When Ga2Al2SiO8 (C2/m, monoclinic) (under uniaxial strain of -0.8% in the [100] direction) is calculated with DFT-LDA, the mh* (harmonic average over directions) is 3.024 mₑ.
We ran GGA-PBE on ordered CdS0.5Se0.5 (R3m, rhombohedral) ([11-20], [0001] shear strain component = +5.4%) and found that its avg. NN distance rNN is 2.596 Å, its minimum distance from Se to its nearest neighbors is 2.650 Å and its maximum distance from Se to its first-shell neighbors is 2.686 Å.
We ran GGA-PBEsol on InGaMnCr3 (P4mm, tetragonal) and found that its density of electronic states g(E) within roughly 0.2 eV on either side of the Fermi level is 0.840 states/eV per atom.
We ran GGA-PBEsol on Cu3S4 (Fd-3m, cubic) and found that its enthalpy of formation is -0.08 eV atom⁻¹.
When unstrained PtYSb (F-43m) is measured, the band gap is 0.16 eV (high-temperature resistivity). When PtYSb (F-43m, cubic) ((001) biaxial strain, ε = +1%) is calculated with GGA-PBEsol, the calculated minimum direct band gap is 0.197 eV.
When CuCl2 (Fm-3m, cubic) is calculated with PBE+D3 (remark: doubtful: it includes the strain energy of another functional's geometry), the ΔE (vs. P21/c phase) is 416.4 meV/atom.
When ordered Ta0.25Nb0.75C (C2/m, monoclinic) is calculated with PET-MAD-S 1.6 (machine-learned potential), the cell volume per atom is 11.3 Å³/atom.
As measured, BiLa (Fm-3m) has a bulk modulus of 52 GPa (rock salt (B1), powder, high-pressure synchrotron XRD). When rocksalt BiLa is calculated with GGA-PBE, the bulk modulus is 48 GPa.
When B2 ScAg (Pm-3m) is calculated with r²SCAN, the C44 is 47.70 GPa, the Poisson's ratio (Hill) is 0.334, the isotropic aggregate VP is 4.583 km s⁻¹, the polycrystalline shear wave velocity is 2.288 km s⁻¹ and the Debye temperature from elastic constants is 282.1 K.
When TaNbCN (P3m1) (+2.4% biaxial strain in the (0001) plane) is calculated with PET-OMAD-S (machine-learned potential) (remark: doubtful: it relaxed to a cell whose proportions differ from the given one's by over 8%), the strain energy Es is 12.08 meV/atom and the direction-averaged in-plane stress σip (positive for tension) is 2.607 GPa.
We ran GGA-PBEsol on NiPt2Co (Cmmm, orthorhombic) ((100) biaxial strain, ε = +1.5%) (remark: not the ground state) and found that its density of electronic states g(E) within roughly 0.4 eV on either side of the Fermi level is 1.575 states/eV per atom, its maximum local spin moment is 1.862 μ_B, its strain energy Es is 7.623 meV/atom and its direction-averaged in-plane stress σip (positive for tension) is 6.331 GPa.
We ran GGA-PBE on AlTa3C2 MAX phase ((10-10) biaxial strain, ε = -2.4%) and found that its density of electronic states g(E) within roughly 0.4 eV on either side of the Fermi level is 0.207 states/eV per atom, its strain energy Es is 23.48 meV/atom and its direction-averaged in-plane stress σip (positive for tension) is -12.09 GPa.